- ScYAl2O6 (R3, #146): SevenNet-0 (machine-learned potential) elastic constant C44 90.50 GPa
- trigonal selenium (P3221, #154), biaxial ε_∥ = +2%, (0001) plane: PBE+D3(BJ) (remark: doubtful) relative permittivity ε_r (electronic contribution, averaged over directions) 18.18, static refractive index n(0) averaged over directions 4.264 [lab value: unstrained Se (P3121): electronic permittivity 8 (in the basal plane, 298 K, crystalline), refractive index 3 (at 589 nm, in the basal plane, uniaxial form)]
- copper monotelluride (Fm-3m, #225): rev-vdW-DF2 DOS within ~0.2 eV of E_F 0.522 states/eV per atom, average band velocity magnitude at E_F 9.130 10⁵ m/s, Hill-averaged shear modulus G_H 23.62 GPa, VRH Young's modulus 64.29 GPa, Poisson's ratio (Hill) 0.361, polycrystalline longitudinal sound velocity 3.740 km/s
- WSe2, sheet: HSEsol IP 5.6 eV
- ZrSnGe4Si2O16 (Cm, #8), uniaxial strain ∥ [001]: -1.6%: r²SCAN electron effective mass 0.35 m_0
- Sc2Fe2N3Cl3 (P-6m2, #187): HSEsol (remark: not the ground state) largest single-site spin moment (m_max) 3.811 μB
- KNa2LiO2 (I4mm): r²SCAN electron effective mass 0.42 m_0
- Zr4In2BO (P-3m1, #164), pressurized to 2 GPa: PET-OMAD-S (machine-learned potential) atomic volume 18 A^3/atom
- Sr2TiRuO6 (I4/m, #87): r2SCAN+rVV10 (remark: doubtful: it includes the strain energy of another functional's geometry) ΔH_f -2.9 eV/atom
- MoSeTe, isolated sheet, biaxially strained in plane by +2%: PBE (remark: doubtful) conduction band minimum below the vacuum level 4.6 eV
- BaCeO2F2 (R3m, #160), biaxial ε_∥ = +1%, (10-10) plane: PBE atomic volume 17 A^3/atom
- TaNbO5 (P21/m), +1.12% shear strain between [100] and [010]: PBE hole effective mass m_h* harmonically averaged over directions 2.246 m_0
- PbSnSSe (R3m, #160), [1-100]–[0001] shear strain: +6.75%: PBE mean NN distance 2.852 angstrom, shortest bond length from S to its first coordination sphere 2.805 angstrom, longest S–neighbour distance in the first coordination sphere 3.194 angstrom
- cubic perovskite PTO: PBE ρ 8.060 g/cm³, mean NN distance 2.148 angstrom, cell length a 3.967 angstrom, mean Pb-site bond distance (CN = 12) 2.805 angstrom [lab value: a = 3.961 Å (cubic perovskite); PbTiO3 (P4mm): density 7.9 g/cm³ (single crystal)]
- La3YO6 (P3m1), -0.5% biaxial strain in the (0001) plane: PBE strain energy 0.660 meV/atom, half-trace of the in-plane stress tensor (compression negative) -1.220 GPa
- 2H delafossite silver aluminate: PBE calculated band gap 1.6 eV [lab value: AgAlO2 (Pna21): band gap 2.83 eV]
- RuSi2 (Fm-3m, #225), fixed NiSi2 cell: r²SCAN (remark: without LO-TO splitting) highest optical phonon frequency at Γ 370 cm^-1
- InGa3SeS3 (P3m1, #156), uniaxial strain ∥ [0001]: -1%: PBE+D3(BJ) (remark: doubtful) relative permittivity ε_r (electronic contribution, averaged over directions) 7.127
- TiVO4 (P21/c, #14), biaxial ε_∥ = +1%, (001) plane: LDA atomic volume 10 A^3/atom
- ordered CdSe0.5Te0.5 (R3m, #160), biaxial ε_∥ = +3%, (0001) plane: Stillinger-Weber (force field) strain energy 15.40 meV/atom, half-trace of the in-plane stress tensor (compression negative) 2.616 GPa
- ScSbS3, isolated sheet: PBE IP 6.0 eV
- W3TaGeSi7 (Imm2, #44): SevenNet-0 (machine-learned potential) B_0 193 GPa
- BaMgSeTe (R3m): PBEsol atomic volume 30 A^3/atom
- Hg3SSe2 (I-4m2): PBE0 (remark: doubtful: the run may have ended in a false, metastable or unconverged electronic or spin state) calculated direct gap E_g,dir 0.329 eV